Calculated properties

When rock-salt sodium bromide (space group Fm-3m, cubic) is calculated with RPBE, the atomic volume is 30 Å^3/atom. In experiments on it, the volume is 26.65 Å³/atom (305 K, diffraction).
When RbCuZrSe3 (space group Cmcm, orthorhombic) is calculated with r2SCAN0, the atomic volume is 25 Å^3/atom.
When A15 Mo3Ga is calculated with MS2, the atomic volume is 15 Å^3/atom. In experiments on Mo3Ga (Pm-3n), the volume is 15.11 Å³/atom (300 K, diffraction).
We ran r2SCAN+D3 on Li2MoO3(TeO3) (space group P21/c, monoclinic) and found that its atomic volume is 12 Å^3/atom. Measurements on it find a volume of 12.17 Å³/atom (293 K, diffraction).
We ran optB86b-vdW on orthorhombic beryllium silicon nitride and found that its atomic volume is 8 Å^3/atom. When it is measured, the volume is 8.36 Å³/atom (diffraction).
When NaYTe4O10 (space group P42/nbc, tetragonal) is calculated with PBE+D3, the atomic volume is 17 Å^3/atom. Experimentally, it has a volume of 16.82 Å³/atom (298 K, diffraction).
We ran PBE+D3 on Fe2MnSi (space group Fm-3m, cubic) and found that its atomic volume is 11 Å^3/atom. As measured, it has a volume of 10.92 Å³/atom (diffraction).
When AgIO3 (silver(I) iodate) (space group Pca21, orthorhombic) is calculated with rVV10, the atomic volume is 16 Å^3/atom. Measurements on AgIO3 (Pca21) find a volume of 15.94 Å³/atom (diffraction).
We ran DFT (r2SCAN) on SmBiW2O9 (space group Pnma, orthorhombic) and found that its atomic volume is 14 Å^3/atom. Measurements on it find a volume of 14.09 Å³/atom (293 K, diffraction).
When BiTeCl (bismuth telluride chloride) (space group P63mc, hexagonal) is calculated with revPBE (remark: it relaxed far from the starting structure), the atomic volume is 46 Å^3/atom.
When Li2GeO3 (lithium metagermanate) (space group Cmc21, orthorhombic) is calculated with hybrid DFT (HSE06), the atomic volume is 11 Å^3/atom. In the lab, it shows a volume of 10.66 Å³/atom (diffraction).
When Yb2Ni12P7 (space group P-6) is calculated with revPBE, the atomic volume is 13 Å^3/atom. When it is measured, the volume is 12.36 Å³/atom (diffraction).
When half-Heusler yttrium platinum antimonide is calculated with rev-vdW-DF2, the atomic volume is 24 Å^3/atom. Measurements on it find a volume of 23.05 Å³/atom (diffraction).
When cubic thorium oxide is calculated with PBE0, the atomic volume is 14 Å^3/atom. Experiment gives it a volume of 14.57 Å³/atom (diffraction).
When ferberite (FeWO4) (space group P2/c) is calculated with vdW-DF3-opt2, the atomic volume is 11 Å^3/atom. Measurements on it find a volume of 11.13 Å³/atom (diffraction).
When HoNiSb (space group F-43m) is calculated with vdW-DF2, the atomic volume is 23 Å^3/atom. When it is measured, the volume is 20.46 Å³/atom (diffraction).